First-principles data

compound; space group; case; experiment; theory; remark; result
SrNi2C2; #6; -; -; r2SCAN meta-GGA; -; "largest atom-resolved magnetic moment 0.84 μB; magnitude of the spin polarisation of the Fermi-level density of states 66 %"
CrTa11N12; P-62m; (10-14) surface; -; r2SCAN meta-GGA; -; surface energy γ 2.46 J/m2
Zn3SnO5; #31; -; -; r2SCAN+rVV10; -; net magnetic moment μ 0.00 μ_B/atom
VBSeS3; #2; -; -; r2SCAN+rVV10; -; computed bandgap 0.24 eV
Cu4FeAl3O8; #10; -; -; r2SCAN+U; -; "E(lowest collinear) − E(spin spiral) 0.0 meV per magnetic atom; share of the cost of twisting the spins removed by exchange frustration 85 %; deviation from collinearity of the nearest mutually rotated spins in the spin spiral 0.00 °; spin-spiral twist rate q 0 ° per nm"
NdCoGe; #129; double counting: fixed, bands: pbesol, kelvin: 600; -; PBEsol+DMFT at 600 K with a fixed double counting, paramagnetic; "4f levels left out; 4f moments left out"; "DMFT spectral gap in the paramagnetic state 0.0 eV; mass enhancement m*/m from DFT+DMFT 2.10; electronic specific heat coefficient γ per formula unit from dynamical mean-field theory 18.8 mJ/(mol K²); DMFT long-time local moment along one axis in the paramagnetic state, maximum over sites 0.60 μB; maximum instantaneous local moment along a single axis (DMFT) 1.53 μB"
MnTaNb2S6; #63; -; -; r2SCAN+rVV10; -; net magnetic moment μ 0.00 μ_B/atom
Cr3Fe3Si2B; #189; -; -; r2SCAN meta-GGA; -; atomic volume 11.1 Å^3/atom
rhenium diboride; #166; -; ReB2 (P63/mmc): volume = 9.08 Å³/atom (diffraction); r2SCAN meta-GGA; -; atomic volume 9.1 Å^3/atom
SrZn2AsP; #62; -; -; r2SCAN meta-GGA; -; "crystallographic density D_x 5.12 g/cm^3; signed distance to the hull of all other phases (positive above) 39 meV atom⁻¹; energy of cohesion 2.99 eV/atom"
CoTi2WN5; #67; -; -; r2SCAN meta-GGA; the magnetic order is undecided; "largest atom-resolved magnetic moment 1.83 μB; volume magnetization μ_0M 0.21 T; magnitude of the spin polarisation of the Fermi-level density of states 42 %; E(lowest non-FM order) − E(FM) 2 meV per magnetic atom"
WO3(N2O4); #1; -; -; r2SCAN+rVV10; -; E_form -1.05 eV/atom
FeSi; Pm-3m; -; -; HSE06, intrinsic part, bands filled at 300 K; -; "intrinsic spin Hall conductivity calculated with HSE06 14 ħ/e S/cm; SHC for spin along the spin-current direction (HSE06) 0 ħ/e S/cm"
ordered Ta0.5Nb0.5Os4; #5; compare: mixture; -; RPBE; -; "RPBE equilibrium volume 15.16 Å^3/atom; ΔE_f (RPBE) -0.116 eV/atom"
Sc2GaN3; #156; ISPIN = 1; -; r2SCAN meta-GGA; -; E_form -1.60 eV/atom
Pb2ZrO4; #135; ISPIN = 1; -; r2SCAN+rVV10; -; atomic volume 17.9 Å^3/atom
Ti6CuGa; P3m1; -; -; r2SCAN meta-GGA; -; net magnetic moment μ 0.00 μ_B/atom
Y2Mn3Ni; #166; -; -; r2SCAN meta-GGA; -; "shear modulus of elasticity 37 GPa; E 93 GPa"
Lu2Zn2O5; #12; -; -; r2SCAN meta-GGA; -; net magnetic moment μ 0.00 μ_B/atom
V2ZnSn2; #139; -; -; r2SCAN meta-GGA; -; "largest atom-resolved magnetic moment 1.77 μB; volume magnetization μ_0M 0.00 T; magnitude of the spin polarisation of the Fermi-level density of states 0.00 %; E(lowest non-FM order) − E(FM) -144 meV per magnetic atom"
Co3Rh4Be3; #123; -; -; DFT (PBEsol); -; "shear modulus of elasticity 106 GPa; E 276 GPa"
AgSn4As3; #215; start: HSE06; -; G0W0@HSE06 with spin-orbit coupling; -; "energy margin of the topological classification (G0W0) 0.19 eV; E_inv (G0W0, negative for inverted bands) -0.81 eV; lasting inversion energy E_inv at the G_0W_0 level -0.19 eV"
ordered In0.5Al0.5Se; #122; -; -; r2SCAN+rVV10; -; computed bandgap 1.50 eV
LuFeC; #131; -; -; r2SCAN meta-GGA; -; net magnetic moment μ 0.00 μ_B/atom
wurtzite mercury selenide; -; -; HgSe (F-43m): volume = 28.07 Å³/atom (diffraction); r2SCAN meta-GGA; -; atomic volume 29.6 Å^3/atom
IrV2O6; #136; -; -; r2SCAN+U; -; "largest atom-resolved magnetic moment 0.92 μB; volume magnetization μ_0M 0.13 T; magnitude of the spin polarisation of the Fermi-level density of states 93 %"
Cu5NbO4; #85; -; -; r2SCAN meta-GGA; -; net magnetic moment μ 0.00 μ_B/atom
SiSO4; P1; -; -; r2SCAN+rVV10; -; E_form -2.02 eV/atom
BaB3C2N; #5; -; -; the RPA on formation and cohesion (on r2SCAN's orbitals); -; "E_f (RPA) -0.64 eV/atom; cohesive energy in the random-phase approximation 6.00 eV/atom"
Fe6BeGa; #141; -; -; DFT (PBEsol); -; atomic volume 10.7 Å^3/atom
Ti2SiO6; #162; -; -; HSE06 hybrid DFT; -; computed E_g^dir 3.63 eV
La3TiO6; #36; -; -; HSE06 hybrid DFT; -; net magnetic moment μ 0.10 μ_B/atom